DFT (LDA) gives Ag7AuAlGeSb [Cm] (remark: doubtful: it includes the strain energy of another functional's geometry) a formation energy of 0.0 eV per atom.
DFT-r2SCAN gives Ba2CPNBr2 [Cm] (remark: doubtful) a hole mass (harmonic mean over directions) of 1.892 m_e.
r2SCAN+rVV10 gives ZrScAl6 [Fm-3m] (remark: doubtful: it includes the strain energy of another functional's geometry) a formation energy of -0.5 eV per atom.
DFT-HSE06 gives ordered PbSe0.5Te0.5 [Pmn21] a computed smallest direct gap of 0.989 eV. In experiments on PbSe0.5Te0.5 (alloy, Fm-3m), the band gap is 0.3 eV (300 K, optical gap).
DFT-HSE06 predicts that Li substituting for Ce in CeFe2P2 [I4/mmm] (1 in 5) has a density of states within about 0.4 eV of the Fermi level of 0.396 states/eV per atom.
PBEsol+DMFT gives the (111) surface of Ni3Sb [Pm-3m] (6.4 Å film) a largest lasting moment of a d shell in the paramagnet of 0.152 μB, a largest instantaneous moment of a d shell of 0.993 μB and a mass enhancement of the quasiparticles of 1.579.
DFT-HSE06 predicts that Au substituting for Si in B20 NiSi [P213] (1 in 16) has a density of states within about 0.4 eV of the Fermi level of 0.218 states/eV per atom.
r2SCAN+D3(BJ) gives Sb7As [Fmm2] a density of 6.569 g/cm³, a mean distance to the nearest neighbour of 2.808 Å, a lattice constant a of 8.426 Å, a lattice constant b of 12.19 Å, a lattice constant c of 9.126 Å and a mean distance from Sb to its 6 nearest neighbours of 3.106 Å.
DFT-r2SCAN gives the (100) surface of AuSnSb2 [Cmmm] (8.8 Å film) a surface energy of 0.5 J/m².
r2SCAN+rVV10 gives the (010) face of TlNi3O6 [C2/m] (d_slab = 12.7 Å) an electron affinity of 5.5 eV.
PET-OMAD-S (machine-learned potential) gives LaPd4Zn7Ga [P1] (pair in the middle configuration) (remark: doubtful) an interaction energy of the pair (negative for attraction) of -0.003 eV.
DFT-HSE06 gives Ta4RhGa [I422] a volume of 17 Å³ per atom.
DFT-r2SCAN gives Li substituting for Pd (next to 3 In and 9 Pd) in Pd2CuIn [P3m1] (12.5% Li) a density of states within about 0.4 eV of the Fermi level of 0.450 states/eV per atom.
vdW-DF3-opt2 gives the (101) face of Ti3Ru2Cu [P4/mmm] (d_slab = 8.7 Å) a work function of 3.9 eV.
DFT-PBEsol gives ordered Hf0.5Zr0.25Ti0.25N [C2/m] a volume of 11 Å³ per atom.
DFT-HSE06 predicts that a neutral vacancy on the Ni sublattice in ZrNi4Ga [F-43m] (relative to the pure elements, supercell of 24 atoms) (remark: doubtful: it includes the strain energy of another functional's geometry) has a formation energy of 1.0 eV.